We ran DFT-PBEsol on In6GaTe6Se (R3m) (+1% biaxial strain in the (0001) plane) and found that its density of states within about 0.4 eV of the Fermi energy is 0.408 states/eV per atom and its average in-plane normal stress (+ tensile, − compressive) is 0.609 GPa.
We ran DFT-PBEsol on ordered Hf₀.₂₅Ti₀.₇₅O₂ (C2/m) (+3% uniaxial strain along [010]) and found that its average volume per atom is 11 Å³ per atom.
When ordered Hf₀.₇₅Ti₀.₂₅O₂ (Pmmm) is calculated with DFT-PBEsol, the cell length a is 3.523 Å, the unit cell dimension b is 4.966 Å, the c lattice constant is 7.001 Å, the density is 9.645 g/cm^3 and the mean nearest-neighbour distance is 2.125 Å.
When rocksalt titanium nitride (Fm3̄m) is calculated with DFT-r2SCAN, the average volume per atom is 10 Å³ per atom. When it is measured, the volume is 9.51 Å³/atom (diffraction).
We ran DFT-PBEsol on N₃TiVZr (P3m1) and found that its density of states within about 0.2 eV of the Fermi energy is 0.494 states/eV per atom.
When AgF₆GeK (F4̄3m) is calculated with PET-MAD-S 1.6 (machine-learned potential), the bulk modulus B0 is 48 GPa.
When CO₄Si (Cmmm) (at 8 GPa) is calculated with MACE-MPA-0+D3(BJ) (machine-learned potential), the average volume per atom is 8 Å³ per atom.
We ran DFT-r2SCAN on MgZnO2 (Cmmm) (-1.6% biaxial strain in the (001) plane) and found that its average volume per atom is 12 Å³ per atom.
When ZrTi3N4 (R-3m) (-1.6% biaxial strain in the (0001) plane) is calculated with DFT-PBE, the density of states within about 0.2 eV of the Fermi energy is 0.378 states/eV per atom.
When GeSiO4 (Cmmm) is calculated with r2SCAN0, the calculated min. direct gap is 6.418 eV.
We ran HSE06@PBE on rutile GeO2 (P42/mnm) (-1.5% uniaxial strain along [001]) and found that its calculated band gap is 3.4 eV. Measurements on unstrained GeO2 (rutile, P42/mnm) find a band gap of 4.68 eV (10 K, optical absorption).
When Sn3GeSi2N8 (Pm) (+0.75% biaxial strain in the (100) plane) is calculated with PBE0@PBE, the calculated band gap is 3.2 eV.
We ran WC on Al₄Co₁₅ (P4/mmm) and found that its density of states within about 0.4 eV of the Fermi energy is 1.478 states/eV per atom, its spin polarisation near the Fermi level is -63.50 % and its largest local spin magnetic moment μ_spin is 1.792 μB.
We ran optB86b-vdW on GeNiPdSi (Pmm2) (at 4.5 GPa) and found that its average volume per atom is 13 Å³ per atom.
When Pb2SiN4 (I-42d) is calculated with PET-MAD-S 1.6 (machine-learned potential), the ΔEf is 0.3 eV/atom.
We ran SevenNet-l3i5 (machine-learned potential) on Pb2ZrTiO6 (P4/mmm) (started as P4/mmm) and found that its minimum optical phonon frequency ω_min at the Γ point (imaginary modes negative) is -291.5 cm⁻¹.
We ran DFT-PBE on ordered Cs₀.₅Na₀.₅Cl (R3̄m) (+3% biaxial strain in the (0001) plane, other dimensions held) and found that its mean nearest-neighbour distance is 3.158 Å, its distance from chlorine to the closest atom in its first coordination shell is 3.050 Å and its maximum first-shell Cl–neighbour separation r_max is 3.050 Å.
We ran DFT-PBEsol on an isolated sheet of Ga₅InSeTe₅ (+2.25% biaxial strain in its plane) (remark: doubtful) and found that its valence band maximum below the vacuum level is 5.3 eV.
We ran DFT (LDA) on silicon disulfide (P2₁/c) and found that its calculated min. direct gap is 2.908 eV.
We ran GFN1-xTB (tight binding) on zincblende boron phosphide (F4̄3m) (-1% uniaxial strain along [110]) and found that its minimum optical phonon frequency ω_min at the Γ point (imaginary modes negative) is 784.0 cm⁻¹.
We ran MACE-MPA-0 (machine-learned potential) on HfSi₈Ti₃Zr₄ (Pm) and found that its ΔEf is -0.8 eV/atom.
We ran PET-OMat-S+D3(BJ) (machine-learned potential) on LiOH (P4/nmm) (+2% biaxial strain in the (001) plane) and found that its average volume per atom is 9 Å³ per atom. When unstrained LiOH (P4/nmm) is measured, the volume is 9.08 Å³/atom (diffraction).
We ran DFT-PBE on FeCoPtNi (Pmmm) (-0.8% biaxial strain in the (001) plane) and found that its density of states within about 0.2 eV of the Fermi energy is 0.683 states/eV per atom, its Fermi velocity averaged over the Fermi surface is 3.470 10⁵ m/s, its spin polarisation near the Fermi level is -46.08 %, its largest local spin magnetic moment μ_spin is 2.896 μB, its E(ε) − E(0) is 1.666 meV atom⁻¹ and its average in-plane normal stress (+ tensile, − compressive) is -2.590 GPa.
We ran DFT (LDA) on Bi₅SbSe₆ (P3m1) and found that its ΔEf is -0.2 eV/atom.
We ran DFT-PBEsol on CdHgSTe (P4/mmm) (at 1.5 GPa) and found that its average volume per atom is 23 Å³ per atom.
When ordered Zr₀.₅Ti₀.₅Se₂ (Pmmn) is calculated with DFT-PBE (remark: doubtful), the c lattice constant is 17.81 Å.
When beta-germanium nitride (P6₃/m) is calculated with DFT-r2SCAN (remark: doubtful: it includes the strain energy of another functional's geometry), the E − E(I4̄3d) is -53.53 meV atom⁻¹.
When ordered AlP₀.₂₅As₀.₇₅ (Pmm2) (+0.75% biaxial strain in the (001) plane) is calculated with DFT-PBEsol, the direction-averaged hole mass mh (harmonic mean) is 0.255 m_0, the E(ε) − E(0) is 0.847 meV atom⁻¹ and the average in-plane normal stress (+ tensile, − compressive) is 0.817 GPa.
We ran DFT-PBE on In4Ga3AlN8 (Pm) (+1% biaxial strain in the (001) plane) and found that its direction-averaged hole mass mh (harmonic mean) is 0.223 m_0, its E(ε) − E(0) is 1.944 meV atom⁻¹ and its average in-plane normal stress (+ tensile, − compressive) is 2.376 GPa.
We ran SCAN on BaSrGa8 (C2/m) (-1% uniaxial strain along [100]) and found that its density of states within about 0.2 eV of the Fermi energy is 0.247 states/eV per atom.
When Bi2SeTe2 (Cm) is calculated with DFT (LDA), the calculated band gap is 0.0 eV. In experiments on Bi2SeTe2 (R-3m), the band gap is 0.3 eV.
We ran DFT-PBEsol on Cu₃Sn (P6₃/mmc) (+3% uniaxial strain along [1-100]) (remark: doubtful: the k-mesh, or the interpolation on it, may be too coarse) and found that its E(ε) − E(0) is 2.517 meV atom⁻¹.